Calculated properties

1. Hg2GeS4 (space group #121): r²SCAN+rVV10 Vzz(Hg) -0.73 ×10²¹ V/m², η of the EFG at Hg 0.00, magnitude of the Hg quadrupole coupling constant 6.79 MHz, highest NQR transition frequency for Hg 3.40 MHz
2. FeTi2Zr (space group #123): r²SCAN + spin-orbit coupling Fe orbital moment for magnetization along the c axis 0.025 μ_B, m_orb(Ti) for M ∥ a -0.016 μ_B, m_orb(Fe) for M ∥ a 0.030 μ_B
3. P63/mmc AuSn(10-11) on C2/m CuNbO3(110): r²SCAN+rVV10 interface dipole -0.34 eV
4. PbCu2O2 (space group C2/c), on the r2SCAN structure: G₀W₀@PBE calculated E_gap 1.47 eV [experimental value: band gap 1.7 eV (powder, optical measurement)]
5. ordered W0.5Mo0.5S2 (space group #164), hole transport: HSE06 + spin-orbit coupling maximum power factor per unit relaxation time (PF/τ) for Seebeck magnitudes ≥ 100 μV/K at 300 K 2.4 ×10¹⁰ W/(m K² s), maximum power factor per unit relaxation time (PF/τ) for Seebeck magnitudes ≥ 100 μV/K at 600 K 8.1 ×10¹⁰ W/(m K² s), maximum power factor per unit relaxation time (PF/τ) for Seebeck magnitudes ≥ 100 μV/K at 900 K 22 ×10¹⁰ W/(m K² s)
6. a-TiO1.71N0.19–Ge7Sn interface: r²SCAN (remark: a learned potential made the glass; this method failed its lab check) gate insulator density ρ_ins 3.338 g/cm3, ε∞ of the gate dielectric 4.990
7. CaNb2O4 (space group Pbcm), Cl on O's site, site 4d at 0.49 0.64 0.25: r²SCAN with HSE06 band edges (remark: further charges may be stable) (0/−) defect level below the bottom of the conduction band 0.93 eV
8. Pd2Ca3Ba2 (space group #12): r²SCAN plasma frequency 2.03 eV, RMS Fermi velocity 3.26 ×10⁵ m/s, resistivity–mean free path product (ρλ) 41.5 ×10⁻¹⁶ Ω m², smallest intraband plasma frequency 1.87 eV, maximum plasma frequency 2.24 eV, ρλ product along the best axis 34.1 ×10⁻¹⁶ Ω m²
9. Ba2Y2O5 (space group C2/m), Cl on O's site, site 2a at 0 0 0, in the growth that favours it most: r²SCAN with HSE06 band edges (remark: further charges may be stable) formation energy at the VBM for charge state +1 -1.50 eV
10. AmOCl (space group P4/nmm): r²SCAN lowest plasmon excitation energy 13.80 eV, energy width ΔE of the hyperbolic window 0.00 eV
11. FeCo5Pt6 (space group Immm): r²SCAN Vzz(Fe) -1.22 ×10²¹ V/m²
12. K3Gd(PO4)2 (space group P21/m): r²SCAN + spin-orbit coupling orbital magnetic moment of gadolinium with spins along [−0.42 0 1] 0.016 μ_B, Gd orbital magnetic moment (spin quantization axis along b) 0.015 μ_B
13. AlLiB14 (space group #74), at a temperature of 600 K: r²SCAN median mean free path of heat-carrying phonons 1.8 nm, thermal-conductivity-weighted median phonon group velocity 3.0 km s⁻¹, median τph (heat carriers) 0.70 ps
14. Ir3Ni2Sr (space group #191), Ir-193 Moessbauer spectrometry: r²SCAN Ir Mössbauer ΔEQ -2.84 mm/s, Vzz(Ir) -18.4 ×10²¹ V/m², η of the EFG at Ir 0.13
15. alpha-AlCaBaF7, hole transport: HSE06 + spin-orbit coupling (remark: The holes are so heavy that they may hop rather than move in bands, which the calculation assumes) thermopower S with 1e+18 carriers/cm³ at 900 K 840 μV/K, thermopower S with 1e+19 carriers/cm³ at 900 K 641 μV/K, thermopower S with 1e+20 carriers/cm³ at 900 K 443 μV/K, thermopower S with 1e+21 carriers/cm³ at 900 K 252 μV/K
16. Ir2RhCo2Ca2B4 (space group #69): r²SCAN magnitude of the Ir quadrupole coupling constant 762 MHz, highest NQR transition frequency for Ir 390 MHz